DFT results

Calculations on AuGaTe2 in #1 with DFT-HSE06 (remark: doubtful: it relaxed to a cell whose proportions differ from the given one's by over 8%) yield an E_f of -0.27 eV per atom. Calculations on Ti4AlC2Se in #187 (in the Ti4GaC2Se lattice) with DFT-PBEsol yield an electronic density of states near the Fermi level (within about 0.2 eV) of 0.257 states/eV per atom. Calculations on Sb2Al2N3P in #156 with DFT-PBEsol yield an E_f of -0.35 eV per atom. With r²SCAN-L, we obtain for Y2Si3 in #44 a volume of 21.3 Å3/atom. With BEEF-vdW, we obtain for Ta6Zn2GaAl3 in C2 an electronic density of states near the Fermi level (within about 0.4 eV) of 0.435 states/eV per atom. With HISS+SOC, we obtain for HfPt2Au in #139 an electronic density of states near the Fermi level (within about 0.2 eV) of 0.238 states/eV per atom and an average band velocity magnitude at E_F of 8.263 10⁵ m/s. With DFT-PBEsol, we obtain for CsRb3H4Se4 in P1 an average electronic part of the relative permittivity of 3.203 and an isotropically averaged refractive index n(λ → ∞) of 1.790. Calculations on Nb3In in Pm-3n (at 3 GPa) with DFT-r2SCAN yield a computed E_gap of 0.00 eV. When Nb3In (Pm-3n) at ambient pressure is measured, the band gap is 0 eV (a metal, no gap). Calculations on Mg2Sc2Rh3 in R-3m with DFT-r2SCAN yield an electronic density of states near the Fermi level (within about 0.2 eV) of 0.419 states/eV per atom. With DFT-r2SCAN, we obtain for AlHfZn in #107 (in the MgHfZn lattice) an average nearest-neighbor distance of 2.902 Å and a mean Al-site bond distance (CN = 12) of 2.977 Å. With DFT-HSE06, we obtain for BSi2As in #122 (biaxially strained by -0.75% in the (001) plane) (remark: without LO-TO splitting) a highest Γ-point phonon frequency of 781 cm^-1. With evGW0@r²SCAN, we obtain for Al2Se5 in #87 (+1% uniaxial deformation along [100]) a computed E_gap of 2.71 eV. Calculations on Pb3SrNb2O9 in #164 with DFT-r2SCAN yield a lowest zone-center optical phonon frequency (negative if imaginary) of -137.3 cm^-1. With SOGGA, we obtain for chalcopyrite-type zinc tin antimonide (-2% uniaxial deformation along [110]) (remark: without LO-TO splitting) a highest Γ-point phonon frequency of 213 cm^-1. With DFT-HSE06, we obtain for Ti2TaNbCu8 in #12 (biaxially strained by +1% in the (010) plane) a computed E_gap of 0.00 eV. With DFT-PBEsol, we obtain for Ga2CS in #115 a lowest zone-center optical phonon frequency (negative if imaginary) of 145.4 cm^-1, an average electronic part of the relative permittivity of 8.237, an average κ_L at 300 K of 44.77 W/(m K), a phonon thermal conductivity κ_ph in the plane normal to c at 300 K of 50.70 W/(m K), a lattice thermal conductivity parallel to c (300 K) of 32.89 W/(m K) and a mean phonon thermal conductivity κ_ph at 300 K, excluding phonon-isotope scattering of 47.04 W/(m K). With PET-OMat-S (machine-learned potential), we obtain for ZrTa2W in #123 (remark: without LO-TO splitting) a highest Γ-point phonon frequency of 178 cm^-1. With rigid-ion Morse (force field), we obtain for B1 zinc monoxide (-0.75% uniaxial deformation along [001]) a strain energy of 0.428 meV atom⁻¹ and a uniaxial stress (tension positive) of -2.057 GPa. Calculations on Mo3Rh2Co in #187 (pressurized to 4 GPa) with DFT-PBEsol (remark: without LO-TO splitting) yield a highest Γ-point phonon frequency of 251 cm^-1. Calculations on ScZnIn2 in #123 with DFT-PBEsol yield a volume of 19.7 Å3/atom. Calculations on BaAg2Cl8 in I422 with MS0 (remark: doubtful) yield a hole effective mass (harmonic mean over directions) of 2.985 m0. Calculations on SnGe3Si6 in #119 with DFT-PBEsol yield a lowest zone-center optical phonon frequency (negative if imaginary) of 62.34 cm^-1. With PET-MAD-S 1.6 (machine-learned potential), we obtain for Zr2BiSb in R3m (-2.25% uniaxial strain along [0001]) (remark: without LO-TO splitting) a highest Γ-point phonon frequency of 210 cm^-1. Calculations on Ca2NI in #194 (biaxially strained by +2% in the (10-10) plane) with DFT-r2SCAN yield a lowest zone-center optical phonon frequency (negative if imaginary) of 47.51 cm^-1, an average electronic part of the relative permittivity of 5.099 and an isotropically averaged refractive index n(λ → ∞) of 2.258.